Formula; Symmetry; System; expt.; Functional; Volume [Å^3/atom]
rhombohedral ordered MoS1.75Te0.25; R3m; -; -; r²SCAN; 19.3
orthorhombic LuAlTa2O8; Imm2; -; -; MS1; 11.6
tetragonal sodium zinc arsenate; I-4; -; -; HSE; 15.2
orthorhombic Pd4Ga; Cmmm; -; -; r²SCAN; 15.8
tetragonal Y3IrNi2; P4/mmm; -; -; HSE; 19.4
orthorhombic Li2MgBr3Cl; Amm2; -; -; PET-OMat-S (machine-learned potential); 23.3
monoclinic SbS2; C2/m; biaxially strained by +0.5% in the (001) plane; -; PET-MAD-S 1.6+D3(BJ) (machine-learned potential); 23.3
orthorhombic Ba4SiGeO8; Pmn2_1; external pressure of 4 GPa; -; HSE; 15.7
tetragonal BaPtPb3; I4mm; -; -; optPBE-vdW; 31.2
hexagonal gallium(II) telluride; P6_3/mmc; -; GaTe (C2/m): volume 29.94 Å³/atom (diffraction); HSE06+D3(BJ); 28.6
rhombohedral antimony(III) telluride; -; -; volume 31.24 Å³/atom (diffraction); rVV10; 34.1
tetragonal CsRb2KH4; P4/mmm; biaxially strained by -1.5% in the (001) plane; -; revTPSS; 27.2